WC run on Zn2Al (space group P-3m1) (remark: doubtful) finished: mean carrier speed at the Fermi energy = 12.33 10⁵ m/s
r2SCAN+SOC run on rhombohedral KLiAg3NBr2 (space group R3m, no. 160) (remark: doubtful: it includes the strain energy of another functional's geometry) finished: formation energy = -0.37 eV atom⁻¹
HISS run on 1T-VSe2 (remark: doubtful: the cells may be in different spin or electronic states, so their differences needn't come from the stated change) finished: magnetic moment = 0.43 μB per atom
PBEsol run on tetragonal VW2 (space group I4/mmm, no. 139) finished: lowest optical phonon frequency at Γ (imaginary shown as negative) = 165.5 1/cm
r2SCAN+rVV10 run on cubic AgBC4N4 (space group P-43m, no. 215), -3% [001] uniaxial strain finished: calculated minimum direct band gap = 4.587 eV
TM run on cubic ZrPdCuSn (space group F-43m, no. 216) finished: average DOS within approximately ±0.2 eV of the Fermi level = 0.357 states/eV per atom, mean carrier speed at the Fermi energy = 6.361 10⁵ m/s
r²SCAN run on rhombohedral Li2PbSnCl6 (space group R3, no. 146) finished: volume = 24.8 Å³/atom
GFN1-xTB (tight binding) run on monoclinic SnSiGe2 (space group Pm, no. 6), +2% [010] uniaxial strain finished: elastic strain energy = 2.213 meV atom⁻¹, σ (uniaxial, tension positive) = 1.324 GPa
HSE06 run on trigonal CoNiCuSn2 (space group P3m1, no. 156), ε_biax = +2% in the (11-20) plane finished: volume = 15.9 Å³/atom
PBEsol run on trigonal BaMgPd2Zn2 (space group P-3m1, no. 164) finished: lowest optical phonon frequency at Γ (imaginary shown as negative) = 61.86 1/cm
PBEsol run on antiferrodistortive SrTiO3, under +3.6% shear between [110] and [001] (remark: without LO-TO splitting) finished: ω_max(Γ) = 818 1/cm [measured: unstrained SrTiO3 (cubic perovskite, Pm-3m): highest zone-centre phonon 546 cm⁻¹ (earlier experimental reports)]
SCAN run on Ta2InAl (space group I-4m2), on the lattice of Zr2InAl finished: average DOS within approximately ±0.2 eV of the Fermi level = 0.793 states/eV per atom, mean carrier speed at the Fermi energy = 3.739 10⁵ m/s
HISS run on orthorhombic HfNb3C4 (space group Cmmm, no. 65) finished: average DOS within approximately ±0.2 eV of the Fermi level = 0.252 states/eV per atom, G_Hill = 243.0 GPa, E_Hill = 583.7 GPa, Hill-averaged Poisson ratio = 0.201, speed of sound (longitudinal, polycrystalline) = 8.350 km s⁻¹, shear sound speed (polycrystalline) = 5.107 km s⁻¹
Stillinger-Weber (force field) run on HgTe (space group F-43m), -4.5% biaxial strain in the (001) plane (remark: without LO-TO splitting) finished: ω_max(Γ) = 176 1/cm [measured: HgTe (zinc blende, F-43m): highest zone-centre phonon 116 cm⁻¹ (film, 1.5 K, resonant Raman scattering)]
GAM run on chalcopyrite AgInSe2 (space group I-42d, no. 122), -4.5% [110] uniaxial strain finished: calculated minimum direct band gap = 0.214 eV [measured: unstrained AgInSe2 (chalcopyrite, I-42d): band gap 1.24 eV]
HSE06 run on monoclinic ScGaN2 (space group P2/m, no. 10), ε_biax = +1.2% in the (100) plane (remark: without LO-TO splitting) finished: ω_max(Γ) = 722 1/cm
LDA run on tetragonal In2Al3As5 (space group I-4m2, no. 119) finished: formation energy = -0.35 eV atom⁻¹
SCAN+rVV10 run on cubic Ti3Te (space group Pm-3n, no. 223) finished: average DOS within approximately ±0.2 eV of the Fermi level = 1.419 states/eV per atom
r²SCAN run on rocksalt ZnO, -1% [001] uniaxial strain finished: volume = 9.7 Å³/atom [measured: unstrained ZnO (P63mc): volume 11.90 Å³/atom (293 K, diffraction)]
LDA run on tetragonal Nb8V (space group I4/mmm, no. 139) finished: average DOS within approximately ±0.2 eV of the Fermi level = 1.454 states/eV per atom
HSE06 run on SrAg2S2 (space group I41/amd), +1% uniaxial strain along [110] finished: strain averaged over the two transverse directions = -0.283 %
BLYP run on tetragonal V4Pd (space group I4/mmm, no. 139) finished: calculated band-gap energy = 0.00 eV
LDA run on Ti3N4 (space group R-3m) finished: lowest optical phonon frequency at Γ (imaginary shown as negative) = 48.92 1/cm
HSE06 run on rhombohedral NaICl2 (space group R-3m, no. 166) finished: lowest optical phonon frequency at Γ (imaginary shown as negative) = -70.84 1/cm